Computed values

We ran DSH on 1T-PtS2 (No. 164) (+2% biaxial strain in the (10-10) plane) and found that its calculated minimum direct band gap is 1.531 eV. We ran DFT-HSE06 on Ge1 O3 Sn1 (No. 148) (+2% uniaxial strain along [11-20], other dimensions held) and found that its calculated minimum direct band gap is 3.863 eV. When F6 N1 O2 P1 (No. 12) (-1% biaxial strain in the (001) plane) is calculated with rev-vdW-DF2, the calculated minimum direct band gap is 3.299 eV. We ran WC on O3 Pb1 Sn1 (No. 167) (at 6 GPa) and found that its calculated minimum direct band gap is 2.551 eV. In experiments on O3 Pb1 Sn1 (Fd-3m) at ambient pressure, the band gap is 2.8 eV (powder, UV-vis diffuse reflectance).